Simulation summary

At the DFT-HSE06 level, orthorhombic Al2 Ca2 O5 in No. 26 shows a calculated min. direct gap of 5.10 eV. At the DFT-HSE06 level, cubic Na1 P3 Ru1 in No. 198 shows a calculated min. direct gap of 1.87 eV. According to DFT-HSE06, α-LaS2 has a calculated min. direct gap of 1.64 eV. According to DFT-HSE06, beta-HfNI has a calculated min. direct gap of 2.95 eV. At the DFT-HSE06 level, monoclinic Ga3 H11 Na2 in No. 6 shows a calculated min. direct gap of 5.91 eV. At the r²SCAN0 level, layered antiperovskite Li7O2Br3 in I4/mmm shows a calculated min. direct gap of 7.56 eV, a mass per unit volume of 3.24 g/cm3 and a decomposition energy (negative if stable) of 25 meV per atom. At the DFT (LDA) level, monoclinic Ba2 Hg3 I2 O4 in No. 12 shows a calculated min. direct gap of 2.09 eV. According to DFT-HSE06, rhombohedral O12 Sc6 W1 in No. 148 has a calculated min. direct gap of 4.83 eV. According to DFT-HSE06, rhombohedral I2 In1 K1 in No. 166 has a calculated min. direct gap of 3.20 eV. According to DFT-PBE, orthorhombic Ag2 Ba1 Te2 in No. 62 has a calculated min. direct gap of 0.68 eV. At the DFT-HSE06 level, monoclinic H6 Na2 Pd3 Rb4 in No. 12 shows a calculated min. direct gap of 1.01 eV. At the DFT-HSE06 level, cubic PbHfO3 in No. 221 shows a calculated min. direct gap of 3.50 eV. When PbHfO3 (perovskite, Pbam) is measured, the band gap is 3.4 eV (optical measurement).